PrNi2B2C (I4/mmm): calculated and measured properties

Lattice constant c
- calculated, PBEsol: 10.07 Å
- lab: 10.036 Å (diffraction)
- lab: 9.989 Å (tetragonal body-centred borocarbide, single crystal, single-crystal X-ray diffraction)
- lab: 10.033 Å (298 K)